formula, space group, case, functional, remark, result, observed
GeS2, "I-42d, no. 122", -, HSE, -, unit cell dimension a 5.732 Å; unit cell dimension c 9.013 Å; density ρ 3.068 g cm⁻³; average nearest-neighbor distance ⟨dNN⟩ 2.226 Å; shortest Ge–neighbor distance in the first coordination shell 2.226 Å; first-shell Ge bond distance (max.) 2.226 Å, "a = 5.48, c = 9.143 Å (diffraction); GeS2 (orthorhombic, Fdd2): density 3.01 g/cm³ (298 K)"
HfZr2TiO8, Cmm2, -, r²SCAN, -, unit cell dimension a 6.764 Å; cell length b 6.774 Å; unit cell dimension c 6.356 Å; density ρ 6.122 g cm⁻³; average nearest-neighbor distance ⟨dNN⟩ 2.023 Å, -
CdCN2, "C2/m, no. 12", -, GGA-PBEsol, -, unit cell dimension a 6.123 Å; cell length b 3.535 Å; unit cell dimension c 5.257 Å; density ρ 4.827 g cm⁻³; average nearest-neighbor distance ⟨dNN⟩ 1.517 Å; mean Cd–neighbor distance (6 nearest neighbors) 2.361 Å, -
Mg2ZnCdPt2O8, "Imm2, no. 44", -, r²SCAN, -, unit cell dimension a 6.017 Å; cell length b 6.228 Å; unit cell dimension c 8.663 Å; density ρ 7.617 g cm⁻³; average nearest-neighbor distance ⟨dNN⟩ 2.011 Å; shortest Mg–neighbor distance in the first coordination shell 2.026 Å, -
Mn2AlIn, "P4/mmm, no. 123", -, r²SCAN, -, unit cell dimension a 2.875 Å; unit cell dimension c 3.905 Å; density ρ 6.473 g cm⁻³; average nearest-neighbor distance ⟨dNN⟩ 2.819 Å; mean Al–neighbor distance (12 nearest neighbors) 2.838 Å; mean In–neighbor distance (12 nearest neighbors) 2.838 Å, -
ZrPd2O6, "P-31m, no. 162", -, r²SCAN, -, unit cell dimension a 5.092 Å; unit cell dimension c 4.529 Å; density ρ 6.531 g cm⁻³; average nearest-neighbor distance ⟨dNN⟩ 2.002 Å, -
AgInC4N4, P-43m, -, r²SCAN, -, unit cell dimension a 6.402 Å; density ρ 2.068 g cm⁻³; average nearest-neighbor distance ⟨dNN⟩ 1.362 Å; shortest Ag–neighbor distance in the first coordination shell 2.239 Å; first-shell Ag bond distance (max.) 2.239 Å, -
Ca4Pt, Pm-3m, -, r²SCAN, -, unit cell dimension a 5.660 Å; density ρ 3.255 g cm⁻³; average nearest-neighbor distance ⟨dNN⟩ 3.064 Å, -
Zr3S5Te, P3m1, at 6 GPa, r2SCAN+D3(BJ), -, unit cell dimension a 3.616 Å; unit cell dimension c 16.89 Å; density ρ 4.874 g cm⁻³; average nearest-neighbor distance ⟨dNN⟩ 2.564 Å; shortest S–neighbor distance in the first coordination shell 2.498 Å; first-shell S bond distance (max.) 2.546 Å, -
W2RuNi, Pmm2, -, r²SCAN, -, unit cell dimension a 2.753 Å; cell length b 4.336 Å; unit cell dimension c 4.680 Å; density ρ 15.68 g cm⁻³; average nearest-neighbor distance ⟨dNN⟩ 2.654 Å, -
ZnPbF6, R-3, -, HSE, doubtful: two programs disagree under PBEsol, unit cell dimension a 5.433 Å, "a = 5.21, c = 14.15 Å"
tetragonal YNbO4, I41/a, -, r²SCAN, -, unit cell dimension a 5.199 Å; unit cell dimension c 10.98 Å; density ρ 5.502 g cm⁻³; average nearest-neighbor distance ⟨dNN⟩ 1.952 Å; closest interatomic contact involving niobium 1.874 Å, "a = 5.16, c = 10.89 Å (fergusonite-(Y), scheelite type), density 5.7 g/cm³ (fergusonite, tetragonal, natural mineral)"
CaAg2GeSi, "I4mm, no. 107", -, r²SCAN, -, unit cell dimension a 4.282 Å; unit cell dimension c 10.73 Å; density ρ 6.017 g cm⁻³; average nearest-neighbor distance ⟨dNN⟩ 2.610 Å, -
ZrAuIn, P63mc, -, r²SCAN, -, unit cell dimension a 4.592 Å; unit cell dimension c 6.924 Å; density ρ 10.59 g cm⁻³; average nearest-neighbor distance ⟨dNN⟩ 2.785 Å, -
Sr2Ta2O7, "Cmcm, no. 63", under an applied pressure of 20 GPa, r²SCAN, -, unit cell dimension a 3.879 Å; cell length b 25.13 Å; unit cell dimension c 5.502 Å; density ρ 8.038 g cm⁻³; average nearest-neighbor distance ⟨dNN⟩ 1.986 Å; shortest O–neighbor distance in the first coordination shell 1.808 Å, "Sr2Ta2O7 (Cmcm): a = 3.938, b = 27.199, c = 5.693 Å (on the paper's own axes)"
TiPt2S2Se4, "P3m1, no. 156", under an applied pressure of 4 GPa, r2SCAN+D3(BJ), -, unit cell dimension a 3.596 Å; unit cell dimension c 15.36 Å; density ρ 7.897 g cm⁻³; average nearest-neighbor distance ⟨dNN⟩ 2.458 Å; shortest Ti–neighbor distance in the first coordination shell 2.431 Å; first-shell Ti bond distance (max.) 2.571 Å, -
SrCO3, "R3m, no. 160", -, r²SCAN, -, unit cell dimension a 5.132 Å; unit cell dimension c 8.418 Å; density ρ 3.830 g cm⁻³; average nearest-neighbor distance ⟨dNN⟩ 1.539 Å; shortest Sr–neighbor distance in the first coordination shell 2.555 Å; first-shell Sr bond distance (max.) 2.720 Å, "SrCO3 (strontianite, Pnma): density 3.78 g/cm³ (given as specific gravity)"
CaGa3Al, "I4mm, no. 107", under an applied pressure of 2 GPa, r²SCAN, -, unit cell dimension a 4.295 Å; unit cell dimension c 10.62 Å; density ρ 4.683 g cm⁻³; average nearest-neighbor distance ⟨dNN⟩ 2.659 Å; shortest Ga–neighbor distance in the first coordination shell 2.454 Å; first-shell Ga bond distance (max.) 2.585 Å, -
CaLaAsSe, "R3m, no. 160", -, r²SCAN, -, unit cell dimension a 4.333 Å; unit cell dimension c 20.95 Å; density ρ 4.868 g cm⁻³; average nearest-neighbor distance ⟨dNN⟩ 3.015 Å, -
GaAsS3Se, "P1, no. 1", -, r²SCAN, -, unit cell dimension a 5.683 Å; cell length b 5.795 Å; unit cell dimension c 6.079 Å; density ρ 3.508 g cm⁻³; average nearest-neighbor distance ⟨dNN⟩ 2.228 Å, -
Hg3S2Se, "C2, no. 5", -, rVV10, -, unit cell dimension a 7.463 Å; cell length b 4.266 Å; unit cell dimension c 9.769 Å; density ρ 7.953 g cm⁻³; average nearest-neighbor distance ⟨dNN⟩ 2.461 Å; mean Hg–neighbor distance (2 nearest neighbors) 2.484 Å, -
Co2GaAl, "P4/mmm, no. 123", -, r²SCAN, -, unit cell dimension a 2.837 Å; unit cell dimension c 5.654 Å; density ρ 7.832 g cm⁻³; average nearest-neighbor distance ⟨dNN⟩ 2.454 Å, -
MoP2, "C2/m, no. 12", "biaxial ε∥ = -3%, (001) plane", r²SCAN, -, unit cell dimension a 8.224 Å; cell length b 3.075 Å; unit cell dimension c 7.557 Å; density ρ 6.228 g cm⁻³; average nearest-neighbor distance ⟨dNN⟩ 2.354 Å; shortest P–neighbor distance in the first coordination shell 2.161 Å, "MoP2 (C2/m): c = 7.472 Å (X-ray diffraction, on the paper's own axes)"
In3GaAsPSb2, Cm, -1.5% biaxial strain in the (001) plane, r²SCAN, -, unit cell dimension a 14.23 Å; cell length b 4.299 Å; unit cell dimension c 7.663 Å; density ρ 5.481 g cm⁻³; average nearest-neighbor distance ⟨dNN⟩ 2.550 Å; shortest In–neighbor distance in the first coordination shell 2.607 Å, -